r²SCAN predicts that YScTl2Se4 in P2/m has a unit-cell parameter a of 7.046 Å, a lattice constant b of 4.069 Å, a c-axis lattice parameter of 8.074 Å, a ρ of 6.435 g/cm^3, a mean nearest-neighbour distance of 2.907 Å and a β (conventional cell) of 106.9 deg.

r²SCAN+D3(BJ) predicts that C5H13N3O3 in P-1 has a unit-cell parameter a of 6.422 Å, a lattice constant b of 6.677 Å, a c-axis lattice parameter of 10.33 Å, a ρ of 1.298 g/cm^3, a mean nearest-neighbour distance of 1.109 Å and a distance from carbon to the closest atom in its first coordination shell of 1.088 Å. When C5H13N3O3 (P-1) is measured, a = 6.439, b = 6.765, c = 10.527 Å (single crystal, 120 K, single-crystal X-ray diffraction, on the paper's own axes).

r²SCAN gives Ga1 Mn2 O6 V1 in R3 a unit-cell parameter a of 5.062 Å, a c-axis lattice parameter of 13.67 Å, a ρ of 5.364 g/cm^3, a mean nearest-neighbour distance of 1.936 Å, a distance from oxygen to the closest atom in its first coordination shell of 1.910 Å and a d_max from O to its first coordination shell of 2.126 Å.

HSE06 gives Ca1 S3 Sn2 in P-3m1 (pressure: 3 GPa) a unit-cell parameter a of 4.029 Å, a c-axis lattice parameter of 9.961 Å, a ρ of 4.432 g/cm^3, a mean nearest-neighbour distance of 2.842 Å, a distance from calcium to the closest atom in its first coordination shell of 2.819 Å and a d_max from Ca to its first coordination shell of 2.819 Å.

r²SCAN gives N2 S1 Ti2 in Cmc2_1 (under uniaxial strain of -2% in the [001] direction) a unit-cell parameter a of 11.44 Å, a lattice constant b of 5.975 Å, a c-axis lattice parameter of 5.225 Å, a ρ of 2.898 g/cm^3, a mean nearest-neighbour distance of 1.973 Å and a distance from titanium to the closest atom in its first coordination shell of 1.894 Å.

HSE06 predicts that Ba4 O8 Sb1 Y1 in Cmmm has a unit-cell parameter a of 5.923 Å, a lattice constant b of 13.46 Å, a c-axis lattice parameter of 5.954 Å, a ρ of 6.211 g/cm^3 and a mean nearest-neighbour distance of 2.221 Å.

PBEsol predicts that Ca1 Cd2 P2 in P-3m1 (under biaxial strain of -2% in the (0001) plane) has a unit-cell parameter a of 4.167 Å, a c-axis lattice parameter of 7.030 Å, a ρ of 5.134 g/cm^3, a mean nearest-neighbour distance of 2.639 Å, a distance from cadmium to the closest atom in its first coordination shell of 2.566 Å and a d_max from Cd to its first coordination shell of 3.068 Å. As measured, unstrained Ca1 Cd2 P2 (CaAl2Si2 type, P-3m1) has a = 4.277, c = 7.031 Å (X-ray diffraction) and a density of 4.87 g/cm³ (X-ray density, X-ray diffraction).

r²SCAN predicts that Nb4 O5 in P4_2/nmc (under biaxial strain of -1.6% in the (110) plane) has a unit-cell parameter a of 6.650 Å, a c-axis lattice parameter of 4.734 Å, a ρ of 7.168 g/cm^3, a mean nearest-neighbour distance of 2.080 Å, a distance from oxygen to the closest atom in its first coordination shell of 2.064 Å and a d_max from O to its first coordination shell of 2.191 Å. In experiments on unstrained Nb4 O5 (P42/nmc), a = 6.651, c = 4.814 Å (diffraction).

r²SCAN gives Nb4Mo3Ru in Pmmm a unit-cell parameter a of 3.198 Å, a lattice constant b of 4.535 Å, a c-axis lattice parameter of 9.079 Å, a ρ of 9.594 g/cm^3, a mean nearest-neighbour distance of 2.761 Å and a distance from niobium to the closest atom in its first coordination shell of 2.746 Å.

r²SCAN predicts that In2AlNAs2 in P-3m1 has a unit-cell parameter a of 3.632 Å, a c-axis lattice parameter of 9.351 Å, a ρ of 6.536 g/cm^3 and a mean nearest-neighbour distance of 2.518 Å.

r²SCAN predicts that Al1 Fe1 Ga1 Ta6 in P-6 (under uniaxial strain of -0.5% in the [0001] direction) has a unit-cell parameter a of 7.269 Å, a c-axis lattice parameter of 3.252 Å, a ρ of 13.82 g/cm^3, a mean nearest-neighbour distance of 2.612 Å, a distance from iron to the closest atom in its first coordination shell of 2.455 Å and a d_max from Fe to its first coordination shell of 2.455 Å.

rVV10 predicts that C4H8N12O6 in P2_1/c has a unit-cell parameter a of 7.299 Å, a lattice constant b of 8.836 Å, a c-axis lattice parameter of 10.14 Å, a ρ of 1.836 g/cm^3, a mean nearest-neighbour distance of 1.178 Å and a β (conventional cell) of 117.7 deg.

PBEsol predicts that Ti2WPt3 in P3m1 (at 9 GPa) has a unit-cell parameter a of 2.760 Å, a c-axis lattice parameter of 13.39 Å, a ρ of 16.26 g/cm^3, a mean nearest-neighbour distance of 2.676 Å, a distance from titanium to the closest atom in its first coordination shell of 2.641 Å and a d_max from Ti to its first coordination shell of 2.832 Å.

r²SCAN predicts that Ba2CaCu2Tl2O8 in I4/mmm (at 8 GPa) has a unit-cell parameter a of 3.769 Å, a c-axis lattice parameter of 29.09 Å, a ρ of 7.864 g/cm^3, a mean nearest-neighbour distance of 2.084 Å, a distance from calcium to the closest atom in its first coordination shell of 2.419 Å and a d_max from Ca to its first coordination shell of 2.419 Å. Experiment gives Ba2CaCu2Tl2O8 (2212, I4/mmm) at ambient pressure a density of 7.46 g/cm³ (theoretical density of ideal crystal). Experiment gives Ba2CaCu2Tl2O8 (Tl-2212, I4/mmm) a = 3.855 Å (single crystal, self-flux grown, nominal oxygen content).

HSE06+D3 gives Al1 As1 S1 Si1 in P3m1 (under biaxial strain of +1% in the (0001) plane) a unit-cell parameter a of 3.664 Å, a c-axis lattice parameter of 7.960 Å, a ρ of 2.907 g/cm^3, a mean nearest-neighbour distance of 2.349 Å, a distance from aluminum to the closest atom in its first coordination shell of 2.322 Å and a d_max from Al to its first coordination shell of 2.425 Å.

r²SCAN gives C1 Si2 Ti2 V2 in Cm (pressure: 3 GPa) a unit-cell parameter a of 9.953 Å, a lattice constant b of 2.971 Å, a c-axis lattice parameter of 7.212 Å, a ρ of 4.842 g/cm^3, a mean nearest-neighbour distance of 2.157 Å and a distance from silicon to the closest atom in its first coordination shell of 2.436 Å.